crystal & space group & experiment & functional & result \\
\hline
K4ZnSb2 & R-3m & - & DFT-PBE & net moment 0.00 μB per atom \\
Mn6PtGa & P4/mmm & - & DFT-r2SCAN & largest atomic moment 3.91 μB; magnetisation 0.75 T; size of the spin polarisation at Fermi level 24 %; lead of parallel spins over the best other order -206 meV per magnetic atom \\
Mn3ReO6 & P1 & - & r2SCAN+U & energy of formation -1.94 eV per atom \\
osmium tetraphosphide & C2/c & OsP4 (r, CdP4 type, P21/c): band gap = 0.4 eV (powder, 300 to 500 K, thermal gap, twice the resistivity activation energy, resistivity vs temperature) & DFT-HSE06 & computed band gap 1.28 eV \\
RbPt2HgTl & I-4m2 & - & DFT-r2SCAN & net moment 0.00 μB per atom \\
SiOS & Pm & - & DFT-r2SCAN & computed band gap 3.17 eV \\
RaAl2Se4 & I422 & - & HSEsol & computed band gap 4.02 eV \\
Sr2Pt2Hg & Immm & - & DFT-r2SCAN & volume 24.9 Å³ per atom \\
barium nickel tetrafluoride & Cmc21 & - & DFT-PBE & net moment 0.00 μB per atom \\
HgS & C2/c & HgS (P3221): band gap = 2.0 eV & DFT-HSE06 & computed least direct gap 2.47 eV \\
K6Mn2Mo5O20 & P1 & - & r2SCAN+U & net moment 0.00 μB per atom \\
Si3TeO8 & C2 & - & DFT-r2SCAN & density 3.07 g/cm³; energy above competing phases 73 meV/atom; cohesive energy 5.71 eV/atom \\
Ba3I5Cl & P21/m & - & DFT-PBE & volume 72.7 Å³ per atom \\
YH2Br & R-3m & - & r2SCAN+rVV10 & energy of formation -1.26 eV per atom \\
MnMo2O7 & P42/m & - & DFT-PBE & volume 37.0 Å³ per atom \\
Sr3SnTeS7 & P63 & - & r2SCANh & net moment 0.00 μB per atom \\